Calculated properties

tetragonal Zr3Si2 (#127) was studied in r2SCAN, where its modulus of volume elasticity equals 138 GPa, its shear modulus G equals 95 GPa and its Young's modulus equals 232 GPa.

rhombohedral InPb (#166) was studied in r2SCAN, where its modulus of volume elasticity equals 42 GPa, its shear modulus G equals 7 GPa and its Young's modulus equals 19 GPa.

Within r2SCAN, hexagonal niobium disilicide is found to have a modulus of volume elasticity of 184 GPa, a shear modulus G of 151 GPa and a Young's modulus of 356 GPa. When it is measured, the bulk modulus is 191.5 GPa (single crystal, resonant ultrasound spectroscopy), the shear modulus is 153.2 GPa (single crystal, resonant ultrasound spectroscopy) and the Young's modulus is 362.8 GPa (single crystal, resonant ultrasound spectroscopy).

LiNbTe2 (P63/mmc) was studied in r2SCAN, where its modulus of volume elasticity equals 53 GPa, its shear modulus G equals 35 GPa and its Young's modulus equals 86 GPa.